Calculated properties

compound; symmetry; theory; result; experiment
copper(I) bromide-IV; -; HSE06; calculated least direct gap 2.54 eV; CuBr (F-43m): band gap = 2.94 eV (298 K)
SrCdGe2O6; R3, rhombohedral; HSE06; calculated least direct gap 3.97 eV; -
Pb6O(BO3)3F; Pbcm, orthorhombic; HSE06; calculated least direct gap 3.85 eV; -
YAlBr6; R3, rhombohedral; r2SCAN; calculated least direct gap 4.11 eV; -
NaAgSb2O6; R3, rhombohedral; HSE06; calculated least direct gap 2.59 eV; -
Tl4SrHgS4; R-3m, rhombohedral; r2SCAN+rVV10; calculated least direct gap 1.40 eV; -
Rb3HfBiS2; Imm2, orthorhombic; HSE06; calculated least direct gap 2.45 eV; -
LiSbS2; P4_12_12, tetragonal; HSE06; calculated least direct gap 1.03 eV; -
MgB2S4; I-4; HSE06; calculated least direct gap 3.81 eV; -
BaZrCl6; R-3, rhombohedral; HSE06; calculated least direct gap 5.02 eV; -
TlInI2; Amm2; HSE06+D3; "calculated least direct gap 1.86 eV; density 6.61 g/cm³; energy above competing phases 2 meV/atom"; -
Na2PdSb2; Cmcm, orthorhombic; HSE06; "calculated least direct gap 0.62 eV; calculated band gap with spin-orbit coupling 0.61 eV"; -
NaAsS2; P2_1/c, monoclinic; HSE06; calculated least direct gap 2.22 eV; band gap = 2.23 eV
KSn3As3; Pnma, orthorhombic; HSE06; calculated least direct gap 1.10 eV; -
Si3P2S7; C2, monoclinic; HSE06; calculated least direct gap 3.55 eV; -
AgMoO2(AsO4); P2_1/c, monoclinic; HSE06; calculated least direct gap 3.14 eV; -